| formula | symmetry | system | method | remark | result | experiment |
|---|---|---|---|---|---|---|
| Nb2WHfN4 | #187 | - | r²SCAN | - | lowest optical phonon at the zone centre (negative if imaginary) 74.51 cm⁻¹ | - |
| α-LiAlO2 | R-3m | +1.6% biaxial strain in the (11-20) plane, other dimensions held | GGA-PBEsol | doubtful | hole mass (harmonic mean over directions) 1.727 m_e | - |
| Al3Cu2Ru | #123 | - | LDA | - | energy of formation -0.42 eV per atom | - |
| AlSb | - | at p = 0.5 GPa | PBE+SOC | - | volume 30.0 Å³ per atom | AlSb (F-43m) at ambient pressure: volume 28.86 Å³/atom (diffraction) |